Computed values

- ordered W₀.₂₅Mo₀.₇₅Se₂ (space group Pmm2), -0.75% (010) biaxial strain: LDA computed band gap 0.9 eV
- ScYAl₂O₆ (space group R3): LDA computed band gap 4.7 eV
- thortveitite-type cadmium pyroarsenate, +1.5% (001) biaxial strain: HSE06@PBE computed band gap 3.2 eV
- CsCl-type NiMn, uniaxial [111] strain of -3%: revPBE computed band gap 0.0 eV; vs experiment: unstrained NiMn (L1_0, P4/mmm): band gap = 0 eV (a metal, no gap)
- SnGeSSe (space group Pmc2₁), uniaxial [001] strain of +1.5%: rev-vdW-DF2 computed band gap 0.7 eV
- In₃GaSe₃S (space group P3m1), at 2 GPa: HSE06@PBE computed band gap 1.1 eV
- In₂GaAl₃P₆ (space group Cm), cell parameters taken from In₂GaAl₃As₆: HSE06@PBE computed band gap 1.5 eV
- PdAg₂Cu₃Sn₂ (space group Pm), uniaxial [100] strain of -2.4%: LDA+SOC computed band gap 0.0 eV
- zincblende Si₀.₅Ge₀.₅: HSE06@PBE computed band gap 1.1 eV; vs experiment: Si0.5Ge0.5 (alloy, amorphous): optical gap = 1.43 eV (film, hydrogenated a-Si,Ge:H, about 50 at.% Ge, magnetron sputtered, Tauc plot)
- ScCu₂InO₄ (space group C2/m), -2.25% biaxial (001) strain at constant perpendicular cell length: PBEsol computed band gap 1.3 eV
- Ge3Si2C7 (space group Cm), +2.4% biaxial strain in the (100) plane: r²SCAN computed band gap 0.0 eV
- PbFeO₂ (space group P4/mmm): HSEsol computed band gap 0.0 eV
- WCO (space group C2/m): r²SCAN computed band gap 0.0 eV
- RbLiPb₂Cl₆ (space group P4/mmm): LDA computed band gap 1.5 eV
- ordered As₂Se₁.₅S₁.₅, two-dimensional structure: PBEsol computed band gap 1.6 eV
- PbAl₂ZrO₆ (space group R32): PBE computed band gap 2.1 eV
- HfSeTe, two-dimensional structure: HSE06 computed band gap 0.6 eV
- beta-molybdenum digermanide, -0.5% (001) biaxial strain: LDA computed band gap 0.0 eV; vs experiment: unstrained MoGe2 (phase not stated): band gap = 0 eV (metallic, no gap)
- H₂PbAlO₂F₃ (space group P1̄), +2.4% biaxial (001) strain at constant perpendicular cell length: AM05 computed band gap 4.5 eV
- carbon (space group R3̄m), -1.6% (0001) biaxial strain: PBE+D2 computed band gap 0.0 eV; vs experiment: unstrained C (phase not stated): band gap = 5.48 eV (0 K, indirect)
- B₄NP₂As (space group Amm2), at 12 GPa: GFN1-xTB (tight binding) computed band gap 0.9 eV
- GaAlN2 (space group Cm): HSE06@PBE computed band gap 4.3 eV
- tantalum dioxide (space group I4₁/a): PBEsol (remark: doubtful: the gap is so narrow that the bands may be crossed or inverted) computed band gap 0.1 eV; vs experiment: TaO2 (P42/mnm): band gap = 0.3 eV (film, spectroscopic ellipsometry)
- Bi2Sb4Se3Te6, sheet: HSE06 computed band gap 1.1 eV
- Sc₂MgHfO₆ (space group R3̄), at 3 GPa: rSCAN computed band gap 5.0 eV
- 2H-BaMnO3 (space group P63/mmc), no spin: AM05 computed band gap 0.0 eV
- Zr₂Nb₄C₃ (space group P3̄m1): PBE computed band gap 0.0 eV
- YInAl₂N₄ (space group Pmmm): PBE computed band gap 0.9 eV
- Ag₂CuO₂ (space group R3̄m): PBE computed band gap 0.0 eV
- NaNbO2 (space group P-3m1): revPBE computed band gap 0.0 eV
- KLaHf2O6 (space group P4/mmm): WC computed band gap 3.5 eV
- BeY₃PS₄ (space group P4̄3m), -4.5% biaxial (001) strain at constant perpendicular cell length: PBE0@PBE computed band gap 3.0 eV